Simulation summary

Q: What does HSE06@PBE give for monoclinic ZrO₂(010) surface (10.5 Å film)?
A: The calculated band gap is 3.52 eV.
Measurements on bulk ZrO2 (P21/c) find a band gap of 5.5 eV.

Q: What does HSE06@PBE give for a sheet of CdGeI₄ (#6) (1 layer)?
A: The calculated band gap is 2.71 eV.

Task: estimate the PBE0@PBE result for NaCl (#139).
Answer: calculated band gap 7.07 eV
In experiments on NaCl (phase not stated), the band gap is 8.5 eV (approximate, exciton absorption not clearly separated, optical absorption).

Q: What does rev-vdW-DF2 give for Mo₅Se₇Te₃ (#8)?
A: The calculated band gap is 0.68 eV.

Task: estimate the HSEsol result for InGaO3 (R3c).
Answer: calculated band gap 3.29 eV
In the lab, InGaO3 (β-Ga2O3 type, C2/m) shows a band gap of 3.3 eV (approximate).

Task: estimate the DFT (PBEsol) result for the (001) surface of Ta2NbC3 (I4/mmm) (13.4 Å film).
Answer: calculated band gap 0.00 eV

Q: What does HSE06+D3(BJ)-ATM give for GaAlIn₂O₆ (#6)?
A: The calculated band gap is 3.22 eV.

Q: What does PBE0@PBE give for a (001) film of ZnP₂ (about 14 Å thick, with Sb for the outermost P)?
A: The calculated band gap is 2.62 eV.

Q: What does PW91 give for a (001) slab of low cristobalite (SiO₂) (7.1 Å film)?
A: The calculated band gap is 3.93 eV.
Experiment gives bulk SiO2 (α-quartz, P3121) a band gap of 8.9 eV.

Q: What does HSE06@PBE give for a sheet of BiSbSeTe2 (Pm) (2 layers)?
A: The calculated band gap is 0.63 eV.

Task: estimate the DFT-LDA result for ZrHfN₂(110) surface (#123) (9.1 Å film).
Answer: calculated band gap 0.00 eV

Q: What does DFT (PBE) give for the (11-20) surface of TiSi3C4 (P3m1) (6.3 Å film)?
A: The calculated band gap is 0.97 eV.